Computed values

BiGaSb2S6 (space group No. 160)
functional: SevenNet-l3i5+D3(BJ) (machine-learned potential)
lowest optical phonon at the zone centre (negative if imaginary): -38.74 cm⁻¹

LaFeRhSi2 (space group No. 22)
functional: HSE
volume: 16.8 Å³/atom

cubic CeO2
functional: r²SCAN
volume: 13.4 Å³/atom
experimental value: volume 13.19 Å³/atom (295 K, diffraction)

Hf2ZrCuN (space group P4/mmm), on the lattice of Hf2ZrAgN
functional: r²SCAN
mean distance to the nearest neighbour: 2.391 Å
mean distance from the Cu site to its 12 nearest neighbours: 3.129 Å

zinc blende GaN (space group No. 216)
functional: LDA
volume: 11.1 Å³/atom
experimental value: GaN (P63mc): volume 11.52 Å³/atom (diffraction)

InGa5BAs7 (space group No. 160), under uniaxial strain of +3% in the [0001] direction, other dimensions fixed
functional: GGA-PBEsol
energy relative to the unstrained cell: 9.180 meV/atom
uniaxial stress, positive in tension: 4.326 GPa

B19 TiAu
functional: HSE
remark: without LO-TO splitting
highest zone-center phonon: 225 cm-1

ordered ZnS0.375Se0.625 (space group No. 160)
functional: HSE
volume: 21.9 Å³/atom

Rb2MgZnSTe2 (space group Cm)
functional: DSH+SOC
calculated band gap: 3.62 eV

KVOBr3Cl (space group No. 1), +0.75% biaxial strain parallel to (001)
functional: GGA-PBEsol
remark: without LO-TO splitting
highest zone-center phonon: 959 cm-1

ordered Ag2Sn0.25Ge0.75 (space group No. 1)
functional: GGA-PBEsol
density: 9.463 g/cm³
mean distance to the nearest neighbour: 2.833 Å
lattice constant a: 5.055 Å
lattice constant b: 6.589 Å
lattice constant c: 7.125 Å
mean distance from Sn to its 12 nearest neighbours: 2.956 Å

PbBe7S5Se3 (space group No. 156)
functional: HSE
calculated band gap: 0.29 eV